C15 YIr2 in Fd-3m | the RPA on a reaction (on r2SCAN's orbitals) | ΔE(RPA) for releasing Y(s) 2.41 eV per Y atom
Ba2P7Br in P21/m | HSE06 | calculated Eg 2.30 eV
ilmenite NaSbO₃ | HSE06 | calculated minimum direct energy gap 4.93 eV; vs measured: band gap 3.6 eV (ilmenite)
Fe7Co in Im-3m | PBEsol+DMFT at 600 K with a fixed double counting | smaller of the magnetic-ion shares of the valence and conduction band edge states in DMFT, taken as 0 when no gap exists or a wide band sets it 0.00 %
alpha′-FeCo | r2SCAN | cell volume per atom 11.4 Å^3/atom; vs measured: volume 11.66 Å³/atom (diffraction)
SrCa₃Mg₄Si₈O₂₄ in P2, monoclinic | HSE06 | calculated fundamental gap including spin–orbit effects 6.96 eV
Ag2InAlTe4 in I-4 | r2SCAN+rVV10, harmonic | lowest Γ-point optical phonon frequency (r2SCAN, negative if imaginary) 27 cm⁻¹ | r2SCAN wavenumber of the highest optical mode at Γ excluding the non-analytical term 304 cm⁻¹ | lowest phonon frequency at cell-doubling wave vectors from r2SCAN (negative values denote imaginary modes) 25 cm⁻¹ | phonon ω_min (r2SCAN, negative if imaginary, else 0) 0 cm⁻¹ | highest r2SCAN phonon frequency 317 cm⁻¹ | r²SCAN mean phonon frequency 123 cm⁻¹
YTh₂B₆C₃ in P6/mmm, hexagonal, (0001) slab | r2SCAN | surface energy 2.16 J m⁻²